{"compound": "In3GaAl4SbAs7", "space_group": "Pm", "method": "PBEsol", "cell volume per atom [Å3/atom]": 25.5}
{"compound": "Zr2PdSi2 (zirconium palladium silicide)", "space_group": "P4/mbm", "method": "SevenNet-0 (machine-learned potential)", "cell volume per atom [Å3/atom]": 17.1}
{"compound": "carbon bisulfide", "space_group": "Cmce", "system": "at 0.5 GPa", "method": "HSE06+D3", "cell volume per atom [Å3/atom]": 26.7}
{"compound": "intermetallic HfTiMoPd", "space_group": "P4mm", "system": "+2.4% biaxial strain in the (001) plane", "method": "r²SCAN", "cell volume per atom [Å3/atom]": 17.4}
{"compound": "intermetallic Ag3Cu3Pt", "space_group": "Cmcm", "system": "-0.5% biaxial strain in the (100) plane", "method": "EAM (force field)", "cell volume per atom [Å3/atom]": 14.3}
{"compound": "Zn2Bi2O7 (zinc bismuth oxide)", "space_group": "C2/m", "method": "PBEsol", "cell volume per atom [Å3/atom]": 14.5}
{"compound": "Ag5Mn2Sb", "space_group": "I4mm", "method": "PBEsol", "cell volume per atom [Å3/atom]": 17.1}
{"compound": "C7H3ClN2O2", "space_group": "P-1", "system": "-1.6% uniaxial strain along [010]", "method": "r²SCAN+D3(BJ)", "cell volume per atom [Å3/atom]": 12.1, "experiment": "unstrained C7H3ClN2O2 (P-1): volume 12.91 Å³/atom (294 K, diffraction)"}
{"compound": "AuGaSe2 (gold gallium selenide)", "space_group": "R-3m", "method": "r²SCAN", "cell volume per atom [Å3/atom]": 23.7}
{"compound": "In3Ga4SbAs6", "space_group": "Cm", "system": "+1% biaxial strain in the (001) plane", "method": "GFN1-xTB (tight binding)", "cell volume per atom [Å3/atom]": 25.4}
{"compound": "CaPb2Te3 (calcium lead telluride)", "space_group": "Immm", "method": "HSE06", "cell volume per atom [Å3/atom]": 34.1}
{"compound": "TiTa2VC3 (titanium tantalum vanadium carbide)", "space_group": "R3m", "method": "PBEsol", "cell volume per atom [Å3/atom]": 11.3}
{"compound": "Sr2SbTaO6", "space_group": "R-3", "system": "at 6 GPa", "method": "LAK", "cell volume per atom [Å3/atom]": 14.1}
{"compound": "ZnSiPAs", "space_group": "Cc", "method": "MACE-MPA-0 (machine-learned potential)", "cell volume per atom [Å3/atom]": 20.8}
{"compound": "intermetallic PdNiAu6", "space_group": "I4/mmm", "system": "-2% biaxial strain in the (001) plane", "method": "PBEsol", "cell volume per atom [Å3/atom]": 15.8}
{"compound": "Nb5Mo4Fe", "space_group": "P4/mmm", "method": "r²SCAN", "cell volume per atom [Å3/atom]": 16.3}
{"compound": "strontium silicofluoride", "space_group": "R-3", "method": "LDA", "cell volume per atom [Å3/atom]": 12.7}
{"compound": "LuSeO3F", "space_group": "P-1", "system": "-1.5% biaxial strain in the (001) plane", "method": "PET-OMat-S (machine-learned potential)", "cell volume per atom [Å3/atom]": 15.5}
{"compound": "C9H5N", "space_group": "P-1", "system": "at 0.5 GPa", "method": "r²SCAN+D3(BJ)", "cell volume per atom [Å3/atom]": 10.4, "experiment": "C9H5N (P-1) at ambient pressure: volume 11.28 Å³/atom (120 K, diffraction)"}
{"compound": "Sr3In2O4Te2", "space_group": "R-3m", "system": "at 1.5 GPa", "method": "r²SCAN+D3(BJ)", "remark": "doubtful: it relaxed to a cell whose proportions differ from the given one's by over 8%", "cell volume per atom [Å3/atom]": 19.7}
{"compound": "Zn6NAsBi2", "space_group": "Fm-3m", "method": "PBEsol", "cell volume per atom [Å3/atom]": 18.6}
{"compound": "intermetallic Pd5Pt", "space_group": "P-62m", "method": "r²SCAN+SOC", "cell volume per atom [Å3/atom]": 15.0}
{"compound": "Cd3Hg3S2Se4", "space_group": "P3m1", "method": "HSE06", "cell volume per atom [Å3/atom]": 28.1}
{"compound": "Co2C", "space_group": "Pnnm", "system": "-0.75% uniaxial strain along [100]", "method": "PBEsol", "cell volume per atom [Å3/atom]": 8.8, "experiment": "unstrained Co2C (Pnnm): volume 9.38 Å³/atom (diffraction)"}
{"compound": "Magnéli phase Ti9O17", "system": "-1% biaxial strain in the (010) plane", "method": "GFN1-xTB (tight binding)", "cell volume per atom [Å3/atom]": 9.2, "experiment": "unstrained Ti9O17 (P-1): volume 10.53 Å³/atom (diffraction)"}
{"compound": "Ru5InAl4", "space_group": "P4/mmm", "method": "MACE-MPA-0 (machine-learned potential)", "cell volume per atom [Å3/atom]": 14.3}
{"compound": "magnesium metaphosphate", "space_group": "P-31m", "method": "HSE06", "cell volume per atom [Å3/atom]": 8.6}
{"compound": "Cu4ScInAl2S4Se4", "space_group": "C2", "system": "+1% biaxial strain in the (100) plane", "method": "PBEsol", "cell volume per atom [Å3/atom]": 21.0}
{"compound": "Hf3NiCo2", "space_group": "P-3m1", "method": "PET-OMat-S (machine-learned potential)", "cell volume per atom [Å3/atom]": 15.7}
{"compound": "intermetallic RhSn2", "space_group": "I4/mcm", "system": "-2% biaxial strain in the (110) plane", "method": "MACE-MPA-0 (machine-learned potential)", "cell volume per atom [Å3/atom]": 19.6, "experiment": "unstrained RhSn2 (I4/mcm): volume 19.25 Å³/atom (diffraction)"}
{"compound": "Mg2Ge2NSb3", "space_group": "C2", "method": "PET-MAD-S 1.6 (machine-learned potential)", "cell volume per atom [Å3/atom]": 24.6}
{"compound": "C12H12S4", "space_group": "P21/c", "method": "LDA", "cell volume per atom [Å3/atom]": 9.2, "experiment": "volume 10.66 Å³/atom (296 K, diffraction)"}